Calculated properties

Compound & Symmetry & Case & Functional & Cell volume per atom [A^3/atom] & measured \\
\hline
PbHfO3 & R3m, rhombohedral & -2.25% biaxial strain in the (0001) plane & HSE06 hybrid DFT & 13.8 & unstrained PbHfO3 (Pbam): volume 14.10 Å³/atom (100 K, diffraction) \\
ScGa2Cu3O6 & C2/m, monoclinic & - & PET-MAD-S 1.6 (machine-learned potential) & 11.5 & - \\
ordered Cd0.5Hg0.5Se & Cm, monoclinic & -1.5% biaxial strain in the (001) plane & r2SCAN meta-GGA & 28.9 & - \\
HgF & I4/mmm, tetragonal & - & DFT-LDA & 16.1 & volume 18.25 Å³/atom (diffraction) \\
Y2In2Se & C2/m & - & r2SCAN meta-GGA & 26.0 & - \\
SrO4 & C2/c, monoclinic & - & DFT-LDA & 11.5 & - \\
RuO4 & I-42m & at 6 GPa & optB88-vdW & 12.3 & - \\
Pd9AlSn2 & P-3m1, trigonal & - & HSE06 hybrid DFT & 15.5 & - \\
In4Ga3P3As4 & R3m & -3% uniaxial strain along [0001] & DFT (PBEsol) & 24.2 & - \\
Cu2SnSb2 & R-3m, rhombohedral & - & DFT (PBEsol) & 20.6 & - \\
elpasolite Cs2KCuF6 & - & - & MACE-MPA-0 (machine-learned potential) & 19.0 & - \\
Mg2YN & R-3m, rhombohedral & - & SCAN+rVV10 & 18.8 & - \\
PdAl & P213 & +2% biaxial strain in the (001) plane & DFT (PBEsol) & 14.6 & - \\
MgRuO4Cl & C2/m & - & r2SCAN meta-GGA & 17.3 & - \\
TeSe2 & C2, monoclinic & - & r2SCAN+D3(BJ) & 29.0 & - \\
TiCu4 & I4/m & - & DFT-LDA & 11.6 & - \\
MgCdO2 & R-3m & - & DFT-LDA & 10.8 & - \\
In4Ga2N3As3 & P3m1, trigonal & - & vdW-DF3-opt2 & 20.1 & - \\
BaSnSSe & Pmm2, orthorhombic & - & DFT (PBEsol) & 30.7 & - \\
Cs2MoOF5 & I4mm, tetragonal & - & WC & 20.0 & - \\
spinel CdAl2O4 & - & - & r2SCAN+rVV10 & 10.4 & - \\
Ti8Mo2NiPd & I4/mmm, tetragonal & - & EAM (force field) & 16.6 & - \\
Au3InBi2 & I4/mmm, tetragonal & - & SevenNet-0 (machine-learned potential) & 26.1 & - \\
Mg2SnGeN4 & Pmn21, orthorhombic & -0.5% uniaxial strain along [100] & DFT (PBEsol) & 12.7 & - \\